Zr₃Nb₂N₆ (space group P6₃/mmc, #194) / HSE06 hybrid DFT / theoretical band gap 0.00 eV
Ti₄NbC₃N₂ (space group I4/mmm, #139) / r2SCAN meta-GGA / theoretical band gap 0.00 eV
HfTiSnO6 (space group P42nm) / r2SCAN meta-GGA / theoretical band gap 2.46 eV
Hf3ZrO8 (space group I-42m) / DD-r2SCANH with spin-orbit coupling / theoretical band gap 6.93 eV
MgCo₂O₄ (magnesium cobaltite) (space group P4₁22, #91) / HSE06 hybrid DFT / theoretical band gap 2.67 eV
GaAlN₂ (space group Pmc2₁, #26) / HSE06 hybrid DFT / theoretical band gap 4.38 eV
Sc3GeB (space group P4/mbm) / r2SCAN meta-GGA / theoretical band gap 0.00 eV
Cs₃AsTe₃ (space group P2₁3, #198) / HSE06 hybrid DFT / theoretical band gap 2.23 eV
Mg₆ZnBe₅Si₆O₂₄ (space group P1, #1) / HSE06 hybrid DFT / theoretical band gap 6.48 eV
Sr₄SnTe₅ (space group C2/m, #12) / r2SCAN+rVV10 / theoretical band gap 2.05 eV
WZ gallium arsenide / DD-r2SCANH with spin-orbit coupling / theoretical band gap 1.28 eV [measured: GaAs (zincblende, F-43m): band gap 1.42 eV (298 K)]
BaSr₃Ti₄O₁₂ (space group P4/mmm, #123) / HSE06 hybrid DFT / theoretical band gap 3.31 eV [measured: Ba0.25Sr0.75TiO3 (alloy, Pm-3m): band gap 3.4 eV (film, UV-vis spectrophotometry)]
Bi2HfO4S (space group P21/c) / HSE06 hybrid DFT / theoretical band gap 1.88 eV
GeBr₂ (germanium dibromide) (space group P4₂/mnm, #136) / HSE06 hybrid DFT / theoretical band gap 2.08 eV
TiNbO₃N (space group P2₁, #4) / DD-RSH-CAM with spin-orbit coupling / theoretical band gap 3.73 eV
Mg₂TiCl₆ (space group P-31m, #162) / r2SCAN+U+rVV10 / theoretical band gap 2.32 eV
SrBi2O4 (space group R-3m) / HSE06+D3 / theoretical band gap 3.17 eV
Tl₂Pb₂ZrTe₅ (space group P4₁, #76) / r2SCAN+rVV10 / theoretical band gap 0.79 eV
Lu₂O₂Se (lutetium oxyselenide) (space group P6₃/mmc, #194) / DD-RSH-CAM with spin-orbit coupling / theoretical band gap 3.33 eV
YTiN₂ (space group R-3m, #166) / r2SCAN meta-GGA / theoretical band gap 0.00 eV
Sr₉Y₂O₁₂ (space group P-3m1, #164) / HSE06 hybrid DFT / theoretical band gap 4.79 eV
Cs₂SnSb₂ (space group Ibam, #72) / HSE06 hybrid DFT / theoretical band gap 1.23 eV
CsTaB₂O₆ (space group Pmn2₁, #31) / HSE06 hybrid DFT / theoretical band gap 4.98 eV
Zr₆TeS₁₇ (space group Pm, #6), start: r²SCAN / GW (G₀W₀@r2SCAN) / theoretical band gap 0.93 eV
SrO₂ (strontium peroxide) (space group I4/mmm, #139) / PBE0 / theoretical band gap 5.35 eV
CdZn(CN2)2 (space group I-42d) / HSE06 hybrid DFT / theoretical band gap 3.70 eV
TaON (space group P21/c) / HSE06 hybrid DFT / theoretical band gap 2.20 eV [measured: TaON (phase not stated): band gap 2.4 eV (approximate)]
Ba₂LaAgTi₄O₁₂ (space group I4/mmm, #139) / HSE06 hybrid DFT / theoretical band gap 3.14 eV
Ti₂PoO₆ (space group C2, #5) / r2SCANh / theoretical band gap 3.05 eV
KMnTe₃ (space group P-1, #2) / r2SCAN+rVV10 / theoretical band gap 0.00 eV
ZrNH (space group P2₁/m, #11) / TASK / theoretical band gap 2.09 eV
La₂W₃O₁₂ (lanthanum(III) tungstate) (space group P-1, #2) / r2SCAN0 / theoretical band gap 7.24 eV